GFN1-xTB (tight binding) run on InAl2BP4 (space group P3m1, No. 156), uniaxial strain ∥ [0001]: +0.75% finished: volume per atom = 20 Å³ per atom
SCAN run on Pb2SbTaO6 (space group P4/mmm, No. 123) (remark: doubtful: it includes the strain energy of another functional's geometry) finished: enthalpy of formation = -1.7 eV/atom
optB88-vdW run on GeSb2SeTe3 (space group R3m, No. 160), uniaxial strain ∥ [11-20]: -0.75% finished: volume per atom = 31 Å³ per atom
PET-OMat-S+D3(BJ) (machine-learned potential) run on BiSbSTe2 (space group R3m, No. 160) (remark: without LO-TO splitting) finished: highest phonon wavenumber at q = 0 (without LO–TO splitting) = 196 cm⁻¹
DFT (r2SCAN) run on Ti2W5 (space group Fmmm, No. 69), +2% [100] uniaxial strain, lateral dimensions fixed finished: DOS near EF (about ±0.2 eV) = 0.805 states/eV per atom
PBE+D3(BJ) run on Sb2Se3 (space group Pnma, No. 62), uniaxial strain ∥ [010]: +1.5% finished: volume per atom = 26 Å³ per atom [observed: unstrained Sb2Se3 (Pnma): volume = 27.09 Å³/atom (diffraction)]
DFT (LDA) run on PbSi2 (space group P3m1, No. 156), lattice parameters set to SnSi2 values finished: DOS near EF (about ±0.4 eV) = 0.128 states/eV per atom
DFT (PBEsol) run on ordered ZnSn0.5Ge0.5O3 (space group C2/m, No. 12), uniaxial strain ∥ [001]: +1% (remark: doubtful) finished: hole effective mass (harmonic mean over directions) = 1.432 m_e